{"compound": "FeSi-type PtAl", "system": "point defect Sn_{Pt}, sublattice concentration 1/16", "method": "SevenNet-0 (machine-learned potential)", "ΔE_sub [eV]": 2.94}
{"compound": "tetragonal C1 In2 Ti4 (001)", "space_group": "I4_1/amd", "system": "film 6.4 angstroms in thickness", "method": "BLYP", "computed band gap [eV]": 0.00}
{"compound": "alpha-tungsten trioxide", "space_group": "P4/ncc", "method": "r2SCAN0", "computed largest E_g near the Fermi energy [eV]": 3.358, "computed E_gap (HOMO-LUMO) [eV]": 3.358, "observed": "WO3 (monoclinic, P21/c): band gap 2.8 eV"}
{"compound": "Sc5Au4In", "space_group": "P4/mmm", "system": "(101) surface, 13.2 Å film", "method": "HSE06", "computed band gap [eV]": 0.00}
{"compound": "tetragonal Cu1 In1 Ni2 (100)", "space_group": "I-4m2", "system": "film 7.5 angstroms in thickness", "method": "r²SCAN", "workfunction [eV]": 4.51}
{"compound": "rhombohedral Ge4 Ru3 W1", "space_group": "R3", "system": "neutral point defect Ge_{W}, 32-atom supercell, elemental reference states", "method": "PBEsol", "formation enthalpy [eV]": 1.10}
{"compound": "orthorhombic Co1 Fe1 Si1 (010)", "space_group": "Pnma", "system": "film 5.6 angstroms in thickness", "method": "r²SCAN", "remark": "doubtful: it includes the strain energy of another functional's geometry", "γ_surf [J m-2]": 1.85}
{"compound": "orthorhombic Ir5 Pt1 Sc6 (010)", "space_group": "Cmmm", "system": "film 6.6 angstroms in thickness", "method": "r2SCAN+SOC", "γ_surf [J m-2]": 2.02}
{"compound": "AgZnGaSe3", "space_group": "Cm", "method": "SevenNet-0 (machine-learned potential)", "lowest optical phonon frequency at Γ (imaginary shown as negative) [cm⁻¹]": 35.78}
{"compound": "trigonal Ba2 Fe2 O9 Pb1 Sr1", "space_group": "P-3m1", "method": "SevenNet-l3i5 (machine-learned potential)", "C44 [GPa]": 54.91, "highest zone-center phonon frequency of the computed cell [cm⁻¹]": 533.8, "Poisson's ratio (Hill)": 0.289, "polycrystalline longitudinal elastic wave velocity v_l [km/s]": 5.410, "polycrystalline transverse sound velocity [km/s]": 2.947, "Debye temperature from elastic constants [K]": 407.6}
{"compound": "Mo2S3Se", "space_group": "Pmc21", "system": "sheet, 4 layers", "method": "HSE06+D3", "computed band gap [eV]": 0.91, "observed": "Mo2S3Se (alloy, P63/mmc): optical gap 1.79 eV (1 layer, photoluminescence)"}
{"compound": "TaB", "space_group": "Cmcm", "system": "Cl substituting for B, 25% Cl", "method": "LDA", "DOS near E_F (about ±0.4 eV) [states/eV per atom]": 0.385}
{"compound": "tetragonal Al4 C2 S1 Se1", "space_group": "I-4", "system": "point defect Sb_{Se}, sublattice concentration 1/8", "method": "r²SCAN", "cell length a [angstrom]": 5.129, "unit-cell edge length c [angstrom]": 9.723, "mean dopant-site bond length (CN = 4) [angstrom]": 2.581, "volume change per atom [%]": 0.987}
{"compound": "trigonal Ni1 Sn1 Y1", "space_group": "P31m", "method": "LDA", "DOS near E_F (about ±0.4 eV) [states/eV per atom]": 0.462}
{"compound": "trigonal S2 Sn1 Te2 Zr1", "space_group": "P3m1", "system": "point defect Bi_{Sn} (next to 6 S), sublattice concentration 1/8", "method": "HSE12s", "DOS near E_F (about ±0.4 eV) [states/eV per atom]": 0.198}
{"compound": "triclinic Cu4 Se1 Si2 Te7 Zn2", "space_group": "P1", "method": "sX-LDA", "computed band gap [eV]": 0.55}
{"compound": "trigonal In3 Ru2 Sc3", "space_group": "P31m", "system": "neutral point defect Sc_{In}, calculated in a cell of 24 atoms", "method": "HSE06", "DOS near E_F (about ±0.4 eV) [states/eV per atom]": 0.516}
{"compound": "stannite-type Cu2ZnGeTe4", "system": "point defect Pd_{Cu}, sublattice concentration 1/10", "method": "MACE-MPA-0 (machine-learned potential)", "ΔE_sub [eV]": 0.00}
{"compound": "Pb2CdSe3", "space_group": "P-3m1", "system": "(10-10) surface, 3.6 Å film", "method": "HSE06", "γ_surf [J m-2]": 0.36}
{"compound": "Sn2GeSi", "space_group": "I212121", "system": "Bi substituting for Sn (next to 2 Ge and 2 Sn), 1 in 16", "method": "PBEsol", "remark": "doubtful", "ΔE_sub [eV]": 0.53}
{"compound": "triclinic Hg2 S1 Se1 Te2 Zn2", "space_group": "P1", "method": "PBEsol", "V/N [A^3/atom]": 27.3}
{"compound": "Zr2Co2Al", "space_group": "P4/mbm", "system": "(100) surface, 6.9 Å film", "method": "r²SCAN", "DOS near E_F (about ±0.2 eV) [states/eV per atom]": 0.749}
{"compound": "SrIrBN", "space_group": "P4/nmm", "system": "(100) surface, 5.6 Å film", "method": "r²SCAN", "DOS near E_F (about ±0.2 eV) [states/eV per atom]": 0.311}
{"compound": "monoclinic C4 Ti5 V3", "space_group": "Cm", "system": "neutral point defect v_{C} (site 3 of 4), calculated in a cell of 36 atoms", "method": "HSE12s", "DOS near E_F (about ±0.4 eV) [states/eV per atom]": 0.521}